First-principles data

## Y2NiPdAs2 (Pmc21, orthorhombic)
MS0 results
remark: doubtful
theoretical band gap Eg: 0.00 eV

## (010) V3C2 surface (Cmcm, orthorhombic), 4.6 Å thin film
HSE06 results
theoretical band gap Eg: 0.00 eV

## (100) ordered W0.25Mo0.75C surface (Pmn21, orthorhombic), 5.8 Å thin film
HSE06 results
theoretical band gap Eg: 0.00 eV

## Co2Ni2Cu (P-3m1, trigonal)
HSE06 results
theoretical band gap Eg: 0.00 eV

## plutonium oxybromide (P4/nmm, tetragonal)
HSEsol results
remark: doubtful
theoretical band gap Eg: 1.51 eV

## ordered Sn0.6Ge0.4S0.4Se1.6 (Cm, monoclinic), atomically thin sheet, 2-layer slab
r2SCAN+D3(BJ) results
theoretical band gap Eg: 0.54 eV

## CoNiCu2 (R3m), (11-20) surface, 3.7 Å film
HISS results
theoretical band gap Eg: 0.00 eV

## Co2Hf3Ge4 (C2/m, monoclinic)
HSEsol results
theoretical band gap Eg: 0.00 eV

## (110) Ni3In4 surface (C2/m, monoclinic), 3.9 Å thin film
HSE06 results
theoretical band gap Eg: 0.00 eV

## (010) Sr3Au2Ga4 surface (C2/m, monoclinic), 6.7 Å thin film
HSE06 results
theoretical band gap Eg: 0.00 eV

## Y3Sc7 (C2/m, monoclinic)
HSE06 results
theoretical band gap Eg: 0.00 eV

## ordered In0.75Ga0.25As (P3m1, trigonal)
MVS results
theoretical band gap Eg: 1.03 eV
expt.: In0.75Ga0.25As (alloy, F-43m): band gap 0.57 eV (13 K, photoluminescence)

## (110) half-Heusler HfRuSb surface, 13.2 Å thin film
HISS results
theoretical band gap Eg: 0.00 eV

## CoPd2Sb8 (P-1, triclinic)
r2SCAN+rVV10 results
theoretical band gap Eg: 0.00 eV

## (010) Ca2Pt2GaSn3 surface (Cm, monoclinic), 8.7 Å thin film
HSE06 results
theoretical band gap Eg: 0.00 eV

## (110) Ca3RhSn3 surface (C2/m, monoclinic), 8.4 Å thin film
HISS results
theoretical band gap Eg: 0.00 eV

## (110) ordered Mg0.5Hg0.5Te surface (I-42d, tetragonal), 6.8 Å thin film
HISS results
theoretical band gap Eg: 2.53 eV

## (10-10) Ru2RhAl3 surface (P-3m1, trigonal), 7.3 Å thin film
mBEEF results
theoretical band gap Eg: 0.00 eV

## GeBiSbTe4 (C2/m, monoclinic), atomically thin sheet, thickness 1 layer
GLLB-SC results
theoretical band gap Eg: 1.46 eV
expt.: bulk GeBiSbTe4 (trigonal, R-3m): band gap 0.2 eV

## SrMnSi, (100) film, about 10 Å thick (on the ordered crystal's own axes), with La for the outermost Sr
HSE06 results
theoretical band gap Eg: 0.00 eV

## Zr3W2 (Fmmm)
HSE06 results
theoretical band gap Eg: 0.00 eV

## RuPdGa2, thin (110)-oriented layer, thickness ~9 Å, Al replacing the outermost Ga atoms
HSE06 results
theoretical band gap Eg: 0.00 eV

## (10-10) Hf3C2N surface (P-3m1, trigonal), 8.4 Å thin film
r2SCAN results
theoretical band gap Eg: 0.00 eV

## ordered Al0.5In1.5O3 (Imm2, orthorhombic)
HSEsol results
theoretical band gap Eg: 2.50 eV

## (001) SrCa2Ir surface (Cmcm, orthorhombic), 18.4 Å thin film
mBEEF results
theoretical band gap Eg: 0.00 eV

## Sc4Ir2Si, thin (0001)-oriented layer, thickness: approx. 15 Å, indexing: ordered cell, substitution: Hf for outermost Sc
HSE06 results
theoretical band gap Eg: 0.00 eV

## (010) Na2PtS2 surface (Immm, orthorhombic), 13.2 Å thin film
HISS+SOC results
theoretical band gap Eg: 2.01 eV

## Co2NiGa3 (P4/mmm), (110) surface, 7.9 Å film
HISS results
theoretical band gap Eg: 0.00 eV

## (100) La2TaN3O surface (Immm, orthorhombic), 7.9 Å thin film
HISS results
theoretical band gap Eg: 2.42 eV

## NaLiCa2In2F12 (P3)
evGW@r2SCAN results
theoretical band gap Eg: 9.30 eV

## LaPd4In2, thin (101)-oriented layer, ≈9-Å-thick layer, indices in the ordered crystal's lattice basis
PBEsol results
theoretical band gap Eg: 0.00 eV

## strontium metavanadate (C2/c, monoclinic)
HSE06 results
theoretical band gap Eg: 4.73 eV